Computed values

According to HSEsol, SrHgPCl in Pmm2 has a computed minimum direct band gap of 1.409 eV. At the DFT-PBE level, Al3NAs2 in No. 156 shows a ΔEf of -0.41 eV atom⁻¹. According to DFT (LDA), rock salt lead selenide in No. 225 has a VRH shear modulus G of 33.38 GPa, an E_Hill of 84.54 GPa, a C11 of 153.3 GPa, a C12 of 13.82 GPa and a C44 of 19.38 GPa. Experiment gives it a shear modulus of 26.2 GPa (isotropic average of measured elastic constants), a Young's modulus of 64.8 GPa, a C11 of 123.7 GPa (300 K), a C12 of 19 GPa (300 K) and a C44 of 16 GPa (cubic). At the DFT-PBEsol level, ordered In0.5Al0.5P0.5As0.5 in No. 25 (ε_biax = -4.5% in the (001) plane, all other strains zero) (remark: without LO-TO splitting) shows a highest-frequency Γ mode without LO–TO splitting of 460 cm⁻¹.